Computed values

r²SCAN gives CrNaP2S6 [P2_1/c, No. 14] a compression modulus of 17 GPa.
r²SCAN predicts that the (011) surface of brownmillerite Sr2In2O5 [Ima2] has a γ_surf of 1.19 J/m².
phonons at Γ and the response to a field (r²SCAN) predicts that AlSiP [R3m, No. 160] has a total (electronic + ionic) dielectric constant passed to AMSET of 10.5 and an effective polar optical phonon energy of 57 meV.
r²SCAN predicts that the (100) surface of ErIrGe [Pnma] has an E_vac − EF of 3.30 eV.
r²SCAN gives ScAlB2O6 [R-3, No. 148] a lattice thermal conductivity along the a axis at 300 K from the Boltzmann transport equation with r2SCAN of 22.80 W m⁻¹ K⁻¹, a lattice thermal conductivity along the b axis at 300 K (BTE, r2SCAN) of 22.80 W m⁻¹ K⁻¹, a lattice thermal conductivity along [001] at 300 K obtained by solving the BTE with r2SCAN force constants of 19.79 W m⁻¹ K⁻¹, a phonon mean-free-path at a normalised accumulated thermal conductivity of 0.5 at 300 K (Peierls–Boltzmann equation, r²SCAN) of 44.6 nm, an isotopically pure average lattice thermal conductivity at 300 K (r2SCAN, BTE) of 22.00 W m⁻¹ K⁻¹ and a relative weight of four-phonon processes in the scattering of heat-conducting phonons at 300 K (r2SCAN Boltzmann transport) of 3.1 %.
r²SCAN gives K2NaInF6 [Fm-3m] a theoretical density of 3.52 g/cc, an energy relative to competing phases of 10 meV atom⁻¹ and a cohesive energy per atom of 4.04 eV/atom.
r²SCAN+rVV10 gives Zn3CdO4 [P-43m, No. 215] an average volume per atom of 12.7 Å³/atom.
r²SCAN predicts that YScS2 [R-3m] has a 300 K resistivity of 8-nm-wide square nanowires from r2SCAN, corrected for spin-orbit interaction where applicable of 42.6 μΩ cm, a Drude relaxation time at 300 K (r2SCAN, with any spin-orbit correction) of 4.0 fs, an electrical resistivity due to phonon scattering at 77 K in the Ziman approximation, using r2SCAN with any correction for spin-orbit interaction of 5.26 μΩ cm, a r²SCAN intraband plasma frequency with spin-orbit coupling correction, if any of 6.28 eV, a relative increase in electron-phonon resistivity with temperature at 300 K in r²SCAN (spin-orbit correction included, if any) of 0.358 % per K and a resistivity anisotropy ρ_max/ρ_min of 1.06.
r²SCAN+rVV10 predicts that the (102) surface plane of SnHfS3 [Pnma, No. 62] has a γ_surf of 0.31 J/m².
r²SCAN gives the (112) surface plane of GaNi2Y2 [Immm, No. 71] (without spin polarization) a γ_surf of 1.30 J/m².
optB86b-vdW predicts that GaBa2 [C2/m, No. 12] has a theoretical density of 4.35 g/cc, an energy relative to competing phases of 57 meV atom⁻¹ and a D(EF) of 1.35 per eV per atom.
r²SCAN gives Co3NiO6 [P2/m, No. 10] an enthalpy of formation of -1.14 eV/atom.
r²SCAN gives SnZr3O8 [P-43m, No. 215] a lattice thermal conductivity along the a axis at 300 K from the Boltzmann transport equation with r2SCAN of 4.17 W m⁻¹ K⁻¹, a lattice thermal conductivity along the b axis at 300 K (BTE, r2SCAN) of 4.17 W m⁻¹ K⁻¹, a lattice thermal conductivity along [001] at 300 K obtained by solving the BTE with r2SCAN force constants of 4.17 W m⁻¹ K⁻¹, a phonon mean-free-path at a normalised accumulated thermal conductivity of 0.5 at 300 K (Peierls–Boltzmann equation, r²SCAN) of 6.3 nm, an isotopically pure average lattice thermal conductivity at 300 K (r2SCAN, BTE) of 4.19 W m⁻¹ K⁻¹ and a relative weight of four-phonon processes in the scattering of heat-conducting phonons at 300 K (r2SCAN Boltzmann transport) of 11.3 %.
r²SCAN predicts that Rh2NiTe2 [Ibam, No. 72] has a theoretical density of 9.93 g/cc, an energy relative to competing phases of 32 meV atom⁻¹, a cohesive energy per atom of 4.30 eV/atom and a D(EF) of 0.34 per eV per atom.
phonons alone in r²SCAN, at 300 K gives HfZrN2 [R-3m] a r2SCAN electron mean free path at 300 K of 4.3 nm.
r²SCAN predicts that BiPd [P6_3/mmc, No. 194] has an electron-phonon resistivity at 300 K of 11.3 μΩ cm.
optB86b-vdW predicts that Mo2Ta [I4/mmm, No. 139] has a theoretical density of 12.71 g/cc, an energy relative to competing phases of -7 meV atom⁻¹ and a D(EF) of 0.40 per eV per atom.
HSE predicts that SnTe5 [P2/m, No. 10] has an enthalpy of formation of -0.01 eV/atom.
AMSET without the carriers' screening of phonons (r²SCAN's bands fitted to HSE06's, with spin-orbit coupling) gives Zn2CaO3 [Cmc2_1, No. 36] a hole mobility at 900 K (AMSET) of 0.0 cm²/(V s), a p-type PF_max (AMSET, 900 K) of 2.5 μW/(cm K²), an AMSET-predicted Seebeck coefficient α at nh = 10¹⁹ cm⁻³ and T = 900 K of 590 uV/K, a ZT_max (p-type, T = 900 K, κph assumed) of 0.21, a hole mobility μh at 900 K along the second-highest-mobility axis (AMSET) of 0.0 cm²/(V s) and an intrinsic hole–polar-phonon scattering rate at 900 K of 949.2 per ps.
r²SCAN predicts that fresnoite-type V3K2O8 has a shear elastic modulus of 20 GPa and a Young's modulus (Y) of 51 GPa.
r²SCAN predicts that the (10-17) surface plane of Al3Fe8 [R-3m, No. 166] has a γ_surf of 2.20 J/m².
r²SCAN predicts that monazite-type BiPO4 [P2_1/c, No. 14] has an enthalpy of formation of -2.09 eV/atom. Measurements on it find a formation enthalpy of -2.026 eV/atom (monoclinic).
ensemble Monte Carlo (on r²SCAN's valleys corrected by HSE06) predicts that AlSiTe3 [P-31m, No. 162] (remark: with couplings borrowed from higher states) has a (v_peak − vd(2E_peak))/v_peak for electrons of 11 %, a maximum electron drift velocity of 0.656 10⁷ cm/s, an electric field to reach 90% of the maximum electron drift velocity of 65 kV/cm, a Monte Carlo electron mobility along the field of 140 cm²/(V s), an average energy per electron in an electric field of 100 kV/cm of 0.129 eV and an average electron transit velocity for the first 50 nm traveled in a 100 kV/cm field of 0.72 10⁷ cm/s.
Boltzmann equation in r²SCAN+rVV10 gives Si2TeSe2 [Cc, No. 9] a Wigner coherence term as a fraction of the total lattice thermal conductivity at 300 K (r2SCAN, Boltzmann transport) of 12.75 %, a max/min LTC anisotropy at 300 K (DFT-r2SCAN + BTE) of 1.23, a worst-direction phonon thermal conductivity kph at 300 K (Boltzmann transport, r2SCAN) of 0.60 W m⁻¹ K⁻¹, an average phonon linewidth-to-frequency ratio at 300 K from the Boltzmann transport equation with r2SCAN of 2.76 % and a directionally averaged lattice thermal conductivity κL at 300 K from the r2SCAN phonon BTE of 0.69 W m⁻¹ K⁻¹.
r²SCAN+rVV10 predicts that Mo2SeS3 [P3m1, No. 156] has a magnetization M of 0.00 μ_B/atom.
r²SCANh predicts that rhombohedral NaN3 has a calculated band gap Eg of 5.29 eV.
r²SCAN gives ScMg3Pt4 [Pmma] a principal plasma energy ratio ħω_p,mid/ħω_p,max of 0.97, a solar absorptivity of a planar surface of 31 %, a light transmittance τv of a layer of thickness 10 nm under daylight illumination of 29 %, a localised surface plasmon Q factor (−ε1/ε2) for 633 nm light of 0.81, a reflectivity at 633 nm of 71 % and a reflectivity difference ΔR between polarisations at λ = 633 nm of 10 points.
HSE06+D3 predicts that MgGeP2 [I-42d] has a calculated lowest direct bandgap of 2.00 eV, a theoretical density of 3.11 g/cc and an energy relative to competing phases of 27 meV atom⁻¹. When MgGeP2 (sphalerite, F-43m) is measured, the band gap is 2.0 eV and the density is 2.92 g/cm³ (298 K, X-ray).
r²SCAN predicts that ZnCr2O4 [Fd-3m] has an average volume per atom of 10.3 Å³/atom. When ZnCr2O4 (Fd-3m) is measured, the volume is 10.32 Å³/atom (298 K, diffraction).
r²SCAN gives the (101) surface plane of TbLiO2 [Pnma, No. 62] a γ_surf of 1.12 J/m².
r²SCAN gives GeSi3 [P-4m2, No. 115] a maximum directional lattice thermal conductivity at 300 K from the Boltzmann transport equation with r2SCAN of 92.48 W m⁻¹ K⁻¹.
r²SCAN gives Cu2ZnSnS4 [I-42m] an average volume per atom of 19.8 Å³/atom. As measured, Cu2ZnSnS4 (I-4) has a volume of 20.02 Å³/atom (293 K, diffraction).